Calculated properties

Formula; Symmetry; System; expt.; Method; Remark; Result
ZnO; P6_3/mmc, hexagonal; -; "ZnO (wurtzite, P63mc): cohesive energy = 3.76 eV per atom; ZnO (zincite, P63mc): density = 5.66 g/cm³ (293 K)"; r2SCAN; -; "ρ_calc 6.88 g/cm³; energy relative to competing phases 271 meV/atom; cohesive energy 3.49 eV atom⁻¹"
Na7VO6; P2_13, cubic; -; -; r2SCANh; -; "computed smallest valence-to-conduction band separation at the same k-point 3.31 eV; ρ_calc 2.65 g/cm³; energy relative to competing phases 30 meV/atom"
Mg3Hf5B8; P-3m1, trigonal; -; -; r2SCAN; -; "modulus of rigidity 99.1 GPa; Young's modulus of elasticity 240 GPa"
LaYIn4; Imm2, orthorhombic; -; -; r2SCAN; -; atomic volume 27.1 Å3/atom
VPd4Cu3; Im-3m, cubic; -; -; r2SCAN; -; "ρ_calc 10.19 g/cm³; energy relative to competing phases 27 meV/atom; cohesive energy 4.26 eV atom⁻¹; total density of states (TDOS) at EF 0.29 per eV per atom"
Sc2Au3P4; P-1; -; -; r2SCAN+rVV10; -; atomic volume 19.5 Å3/atom
HfNbMn4; P6_3mc, hexagonal; (20-23) face; -; PBEsol; -; surface energy 3.22 J/m^2
Na2TeO4; Pbcn, orthorhombic; -; -; r2SCAN+rVV10; -; total magnetic moment per atom 0.00 μ_B/atom
ScS2; C2/m, monoclinic; -; -; r2SCAN+rVV10; -; "ρ_calc 2.89 g/cm³; energy relative to competing phases 68 meV/atom; cohesive energy 5.23 eV atom⁻¹"
Sr2CoRh2; P-3m1, trigonal; -; -; r2SCAN; -; ΔHf -0.14 eV atom⁻¹
Ga2ReN3; Cm; -; -; r2SCAN; -; "ρ_calc 8.90 g/cm³; energy relative to competing phases 135 meV/atom; cohesive energy 4.92 eV atom⁻¹; total density of states (TDOS) at EF 0.22 per eV per atom"
KV3O8; P2_1/m, monoclinic; -; smallest direct gap = 2.23 eV (powder, diffuse reflectance); HSE06; -; computed smallest valence-to-conduction band separation at the same k-point 3.35 eV
NbWO4; P2/c, monoclinic; transition: Néel; -; HSE06 fit to orders; -; "mean-field Néel temperature T_N from HSE06 energy mapping 1113 K; Curie-Weiss temperature from HSE06 energy mapping -1139 K; spin-wave bandwidth (HSE06, total-energy mapping) 194 meV; HSE06 magnon velocity vm by the energy-mapping method 74.7 km s⁻¹"
Ca3Zr4As3; I4/mmm; -; -; r2SCAN; -; "ρ_calc 5.13 g/cm³; energy relative to competing phases 223 meV/atom; cohesive energy 4.57 eV atom⁻¹; total density of states (TDOS) at EF 0.36 per eV per atom"
Ga3CrTe6; P-31m; -; -; r2SCAN+rVV10; the magnetic order is undecided; "largest atom-resolved magnetic moment 3.19 Bohr magnetons; magnetisation μ0M 0.00 T; energetic preference for ferromagnetism over the lowest-lying alternative ordering 0.0 meV per magnetic atom"
Cs4AuInSn3; P1; -; -; HSEsol; -; atomic volume 49.6 Å3/atom